Simulation summary

* Zn2KRb3F9 (space group P-3m1): HSE06 largest magnitude of the magnetisation integrated over one Zn-centred atomic sphere 0.14 Bohr magnetons, largest magnitude of the magnetisation integrated over one F-centred atomic sphere 0.10 Bohr magnetons
* ZrAg6F12 (space group R-3): HSE06 largest magnitude of the magnetisation integrated over one Ag-centred atomic sphere 0.22 Bohr magnetons
* SrPb2MnCl8 (space group P2/m): HSE06 largest magnitude of the magnetisation integrated over one Mn-centred atomic sphere 4.51 Bohr magnetons
* FeCaNaH6 (space group F-43m): HSE06 largest magnitude of the magnetisation integrated over one Fe-centred atomic sphere 0.85 Bohr magnetons
* V9O22 (space group P21): HSE06 largest magnitude of the magnetisation integrated over one V-centred atomic sphere 0.67 Bohr magnetons
* ZrInBa2Te5 (space group Cmc21): HSE06 largest magnitude of the magnetisation integrated over one Zr-centred atomic sphere 0.55 Bohr magnetons
* TiNiY2O6 (space group P21/c): HSE06 largest magnitude of the magnetisation integrated over one Ni-centred atomic sphere 1.70 Bohr magnetons
* V2Ca3O7 (space group Cm): HSE06 largest magnitude of the magnetisation integrated over one V-centred atomic sphere 0.77 Bohr magnetons
* Mn2Rb3I2Br5 (space group I4/mmm): HSE06 largest magnitude of the magnetisation integrated over one Mn-centred atomic sphere 4.52 Bohr magnetons
* Cs3VCl6·4H2O (space group Immm): HSE06 largest magnitude of the magnetisation integrated over one V-centred atomic sphere 1.54 Bohr magnetons
* Rb2AgF5 (space group P4/mmm): HSE06 largest magnitude of the magnetisation integrated over one Ag-centred atomic sphere 0.92 Bohr magnetons, largest magnitude of the magnetisation integrated over one F-centred atomic sphere 0.18 Bohr magnetons
* SnCrBiO6 (space group P42nm): HSE06 largest magnitude of the magnetisation integrated over one Cr-centred atomic sphere 2.46 Bohr magnetons
* MnNa2P5O15 (space group P21/m): HSE06 largest magnitude of the magnetisation integrated over one Mn-centred atomic sphere 3.36 Bohr magnetons
* MoTaS4 (space group Cmm2): HSE06 largest magnitude of the magnetisation integrated over one Mo-centred atomic sphere 0.39 Bohr magnetons
* Bi2CuO7S (space group C2/c): HSE06 largest magnitude of the magnetisation integrated over one Cu-centred atomic sphere 0.74 Bohr magnetons, largest magnitude of the magnetisation integrated over one O-centred atomic sphere 0.11 Bohr magnetons
* C10H18CuN2O8 (space group P21/c): HSE06 largest magnitude of the magnetisation integrated over one Cu-centred atomic sphere 0.79 Bohr magnetons
* W4O24P5 (space group Cc): HSE06 largest magnitude of the magnetisation integrated over one W-centred atomic sphere 0.33 Bohr magnetons
* RaCoTeO6 (space group C2): HSE06 largest magnitude of the magnetisation integrated over one Co-centred atomic sphere 0.96 Bohr magnetons
* CaAg2AlF8 (space group P2/m): HSE06 largest magnitude of the magnetisation integrated over one Ag-centred atomic sphere 0.33 Bohr magnetons, largest magnitude of the magnetisation integrated over one F-centred atomic sphere 0.12 Bohr magnetons
* Sr2ZnSbO6 (space group I4/m): HSE06 largest magnitude of the magnetisation integrated over one O-centred atomic sphere 0.21 Bohr magnetons
* Nb3Se2S4 (space group P3m1): HSE06 largest magnitude of the magnetisation integrated over one Nb-centred atomic sphere 0.58 Bohr magnetons
* VAcO3 (space group Imma): HSE06 largest magnitude of the magnetisation integrated over one V-centred atomic sphere 1.51 Bohr magnetons
* Cu3GeCl2F6 (space group C2/m): HSE06 largest magnitude of the magnetisation integrated over one Cu-centred atomic sphere 0.58 Bohr magnetons
* Cs3RuO3 (space group Cmcm): HSE06 largest magnitude of the magnetisation integrated over one Ru-centred atomic sphere 0.50 Bohr magnetons, largest magnitude of the magnetisation integrated over one O-centred atomic sphere 0.12 Bohr magnetons
* V2FeO4 (space group C2/c): HSE06 largest magnitude of the magnetisation integrated over one Fe-centred atomic sphere 3.33 Bohr magnetons, largest magnitude of the magnetisation integrated over one V-centred atomic sphere 1.53 Bohr magnetons [experiment: V2FeO4 (spinel, Fd-3m): ordered moment 0.85 μB (for V)]
* V2CrCsO7 (space group P2/c): HSE06 largest magnitude of the magnetisation integrated over one Cr-centred atomic sphere 2.41 Bohr magnetons
* MoRb2F7 (space group Pmn21): HSE06 largest magnitude of the magnetisation integrated over one Mo-centred atomic sphere 0.56 Bohr magnetons
* CrGaCoO4 (space group P4122): HSE06 largest magnitude of the magnetisation integrated over one Co-centred atomic sphere 2.52 Bohr magnetons, largest magnitude of the magnetisation integrated over one Cr-centred atomic sphere 2.48 Bohr magnetons
* TaTiCa2O6 (space group P21/m): HSE06 largest magnitude of the magnetisation integrated over one Ti-centred atomic sphere 0.67 Bohr magnetons
* YbPrS3 (space group Cmcm): HSE06 (remark: 4f moments left out) largest magnitude of the magnetisation integrated over one Yb-centred atomic sphere 0.97 Bohr magnetons
* SrVSeO6 (space group P-31c): HSE06 largest magnitude of the magnetisation integrated over one V-centred atomic sphere 0.77 Bohr magnetons
* PbFeTe2O6 (space group C2/c): HSE06 largest magnitude of the magnetisation integrated over one Fe-centred atomic sphere 3.33 Bohr magnetons